Calculated properties

Formula & Space group & Case & Method & Remark & Result & experimental value \\
\hline
SnPtS2Se2 & C2/m, monoclinic & uniaxial strain ∥ [001]: +1.6% & rVV10 & - & elastic strain energy 1.865 meV atom⁻¹; stress along the uniaxial loading direction (positive for tension) 1.601 GPa & - \\
HfZr2TiO8 & I-42m, tetragonal & under biaxial strain of +1% in the (001) plane & PBEsol & - & minimum optical phonon frequency ω_min at the Γ point (imaginary modes negative) 94.53 1/cm & - \\
La3SnO & Pm-3m, cubic & under biaxial strain of +1.6% in the (001) plane & HSE06 & - & minimum optical phonon frequency ω_min at the Γ point (imaginary modes negative) 87.06 1/cm & - \\
Ta3NbV2C6 & P4mm, tetragonal & - & PET-OMat-S (machine-learned potential) & - & incompressibility 300 GPa & - \\
SiSn & P6_3mc, hexagonal & - & GFN1-xTB (tight binding) & - & atomic volume 28 A^3/atom & - \\
chalcopyrite MgSiN2 & - & pressure: 20 GPa & PBEsol & without LO-TO splitting & highest phonon wavenumber at q = 0 (without LO–TO splitting) 968 1/cm & MgSiN2 (wurtzite-derived orthorhombic, Pna21) at ambient pressure: highest zone-centre phonon 1026 cm⁻¹ (powder, Raman) \\
AlSb & F-43m & -0.75% biaxial strain in the (110) plane & r²SCAN & - & total (electronic + ionic) dielectric constant 11 & unstrained AlSb (zincblende, F-43m): static permittivity 11 \\
K2Ca2PAs & P4mm, tetragonal & - & rMS-RPBEl & - & atomic volume 34 A^3/atom & - \\
TiMo2Zr6N3 & C2/m, monoclinic & - & HSE06 & - & computed E_gap 0.0 eV & - \\
Zn4SeTe3 & R3m, rhombohedral & - & r²SCAN & - & minimum optical phonon frequency ω_min at the Γ point (imaginary modes negative) 36.20 1/cm & - \\
paramelaconite (Cu4O3) & - & - & LDA & - & magnetization M 0.1 Bohr magnetons per atom & - \\
Zn5S4Se & R3m, rhombohedral & - & PBEsol & without LO-TO splitting & highest phonon wavenumber at q = 0 (without LO–TO splitting) 335 1/cm & - \\